First-principles data

Ca2Al2O5 (space group Ima2), S substituting for O (site 3 of 3), 1 in 20 / HSE06 / calculated largest spacing between adjacent energy levels near the Fermi level: 5.371 eV / calculated HOMO-LUMO energy gap ΔE_HL: 5.371 eV
α-Si3N4 (space group P31c) / DD-RSH-CAM / calculated largest spacing between adjacent energy levels near the Fermi level: 7.359 eV / calculated HOMO-LUMO energy gap ΔE_HL: 7.359 eV; vs measured: optical gap = 5.6 eV (powder, diffuse reflectance edge)
RbHS (space group Cmcm, No. 63) / MS0 / calculated largest spacing between adjacent energy levels near the Fermi level: 3.931 eV / calculated HOMO-LUMO energy gap ΔE_HL: 3.931 eV
MoO2 (space group R3m, No. 160) / HSE06+D3(BJ) / calculated largest spacing between adjacent energy levels near the Fermi level: 1.131 eV / calculated HOMO-LUMO energy gap ΔE_HL: 1.131 eV
ordered Cs0.5Rb0.5SbS2 (space group C2, No. 5), neutral v_Sb (2-fold site), 32-atom cell / LDA / calculated largest spacing between adjacent energy levels near the Fermi level: 1.259 eV / calculated HOMO-LUMO energy gap ΔE_HL: 0.000 eV
Li4WO5 (space group P-1, No. 2), Co_Li (site 2 of 5), 1 in 16 / HSEsol (remark: doubtful) / calculated largest spacing between adjacent energy levels near the Fermi level: 1.695 eV; vs measured: undoped Li4WO5 (P-1): band gap = 4.12 eV (powder, UV-Vis diffuse reflectance)
RbScTl2Cl6 (space group R3, No. 146), Ni_Tl (site 1 of 2), 1 in 6 / SOGGA11-X (remark: doubtful) / calculated largest spacing between adjacent energy levels near the Fermi level: 5.149 eV
ThTl2Au2Te4 (space group C2/m, No. 12), Pb_Tl, 1 in 8 / TASK / calculated largest spacing between adjacent energy levels near the Fermi level: 1.004 eV / calculated HOMO-LUMO energy gap ΔE_HL: 0.000 eV
andalusite (Al2SiO5) / mBEEF / calculated largest spacing between adjacent energy levels near the Fermi level: 5.831 eV / calculated HOMO-LUMO energy gap ΔE_HL: 5.831 eV; vs measured: band gap = 9.2 eV (andalusite, 300 K, normal-incidence specular reflectance)
SeO2 (space group Pmc2_1, No. 26), Sb_Se (site 2 of 2), 1 in 8 / HSE06+D3(BJ) / calculated largest spacing between adjacent energy levels near the Fermi level: 1.978 eV / calculated HOMO-LUMO energy gap ΔE_HL: 1.446 eV / total spin moment per cell: 1 Bohr magnetons / maximum site-projected spin moment: 0.288 Bohr magnetons
VNbO4 (space group Pmma, No. 51) / HSE06 (remark: doubtful) / calculated largest spacing between adjacent energy levels near the Fermi level: 1.290 eV
InSbO3, Ge_In in a sheet, 1 in 6 / HSE06 / calculated largest spacing between adjacent energy levels near the Fermi level: 2.839 eV / calculated HOMO-LUMO energy gap ΔE_HL: 0.871 eV / total spin moment per cell: 1 Bohr magnetons / maximum site-projected spin moment: 0.312 Bohr magnetons
BaSrZnAs2 (space group Cmc21), Al substituting for Zn, 1 in 6 / rev-vdW-DF2 / calculated largest spacing between adjacent energy levels near the Fermi level: 0.422 eV / calculated HOMO-LUMO energy gap ΔE_HL: 0.000 eV
kagome-staircase Ni3V2O8 / RS-DDH / calculated largest spacing between adjacent energy levels near the Fermi level: 2.875 eV / calculated HOMO-LUMO energy gap ΔE_HL: 2.875 eV / maximum site-projected spin moment: 1.684 Bohr magnetons; vs measured: band gap = 2.35 eV (Kagome staircase, commensurate antiferromagnetic state, single crystal, 1.6 K, optical absorption), ordered moment = 2.4 μB (single crystal, for Ni, 0.1 K, single-crystal neutron diffraction)
α-PbO2 (space group Pbcn, No. 60), Fe_Pb, 12.5% Fe / PBE0 (remark: doubtful: the cell isn't fully relaxed) / calculated largest spacing between adjacent energy levels near the Fermi level: 1.028 eV / calculated HOMO-LUMO energy gap ΔE_HL: 1.028 eV / total spin moment per cell: 4 Bohr magnetons / maximum site-projected spin moment: 3.456 Bohr magnetons; vs measured: undoped PbO2 (β, P42/mnm): optical gap = 1.7 eV
Sc3AlO6 (space group Cmc2_1, No. 36), S_O (site 2 of 4), 8.33% S / LDA / calculated largest spacing between adjacent energy levels near the Fermi level: 3.543 eV / calculated HOMO-LUMO energy gap ΔE_HL: 3.543 eV
SrTa4O11 (space group P6_322, No. 182) / BLYP / calculated largest spacing between adjacent energy levels near the Fermi level: 3.587 eV / calculated HOMO-LUMO energy gap ΔE_HL: 3.587 eV
KCN4HO5 (space group Cc) / HSE06 / calculated largest spacing between adjacent energy levels near the Fermi level: 4.410 eV / calculated HOMO-LUMO energy gap ΔE_HL: 4.410 eV
geikielite (MgTiO3), Er_Ti, 1 in 8 / AK13 / calculated largest spacing between adjacent energy levels near the Fermi level: 2.495 eV / calculated HOMO-LUMO energy gap ΔE_HL: 1.125 eV; vs measured: undoped MgTiO3 (geikielite, R-3): band gap = 3.7 eV
AgCu2PS4 (space group Pmn2_1, No. 31), Pt_Cu, 1 in 8 / HSE06 (remark: doubtful) / calculated largest spacing between adjacent energy levels near the Fermi level: 1.095 eV
β-GaSe (space group P63/mmc) / r2SCAN+D3(BJ) / calculated largest spacing between adjacent energy levels near the Fermi level: 1.431 eV / calculated HOMO-LUMO energy gap ΔE_HL: 1.431 eV; vs measured: band gap = 2.04 eV (hexagonal)
Mg4Zn3O7 (space group Imm2, No. 44), N_O (site 4 of 7), 7.14% N / r²SCAN / calculated largest spacing between adjacent energy levels near the Fermi level: 2.089 eV / calculated HOMO-LUMO energy gap ΔE_HL: 0.398 eV
In3Ga2Al2As7 (space group I-4m2, No. 119) / HSE06 / calculated largest spacing between adjacent energy levels near the Fermi level: 1.096 eV / calculated HOMO-LUMO energy gap ΔE_HL: 1.096 eV
CoI2O6 (space group P2_1, No. 4), N_O (site 1 of 6), 1 in 24 / PBEsol (remark: doubtful) / calculated largest spacing between adjacent energy levels near the Fermi level: 0.317 eV; vs measured: undoped CoI2O6 (P21): band gap = 3.7 eV (powder, optical absorption edge)
RbMnO4 (space group Pnma, No. 62) / DSH / calculated largest spacing between adjacent energy levels near the Fermi level: 6.147 eV / calculated HOMO-LUMO energy gap ΔE_HL: 6.147 eV
ordered Mg0.5Zn0.5S0.75Te0.25 (space group Cm, No. 8) / MS1 / calculated largest spacing between adjacent energy levels near the Fermi level: 1.889 eV / calculated HOMO-LUMO energy gap ΔE_HL: 1.889 eV
KMg4Sb3 (space group P4/mmm, No. 123), neutral v_K, 32-atom cell / r²SCAN / calculated largest spacing between adjacent energy levels near the Fermi level: 1.141 eV / calculated HOMO-LUMO energy gap ΔE_HL: 0.000 eV
wolframite-type MgWO4 (space group P2/c, No. 13), Sr_W, 1 in 8 / HSEsol / calculated largest spacing between adjacent energy levels near the Fermi level: 2.523 eV / calculated HOMO-LUMO energy gap ΔE_HL: 2.523 eV / total spin moment per cell: 4 Bohr magnetons / maximum site-projected spin moment: 0.843 Bohr magnetons; vs measured: undoped MgWO4 (wolframite, P2/c): band gap = 4.06 eV (direct, optical absorption)
ordered K0.5Na0.5NbO3 (space group Pm, No. 6) / PBEsol / calculated largest spacing between adjacent energy levels near the Fermi level: 1.944 eV / calculated HOMO-LUMO energy gap ΔE_HL: 1.944 eV
Cd2ZnS2Se (space group R3, No. 146) / HISS+SOC / calculated largest spacing between adjacent energy levels near the Fermi level: 2.289 eV / calculated HOMO-LUMO energy gap ΔE_HL: 2.289 eV
RbKZnGe (space group Amm2, No. 38), neutral K_i, 32-atom cell / HSE06 / calculated largest spacing between adjacent energy levels near the Fermi level: 0.546 eV / maximum site-projected spin moment: 0.026 Bohr magnetons
ordered In0.25Ga0.75As0.5Sb0.5 (space group C2, No. 5), neutral v_In, 32-atom cell / HSE06 / calculated largest spacing between adjacent energy levels near the Fermi level: 0.391 eV / calculated HOMO-LUMO energy gap ΔE_HL: 0.000 eV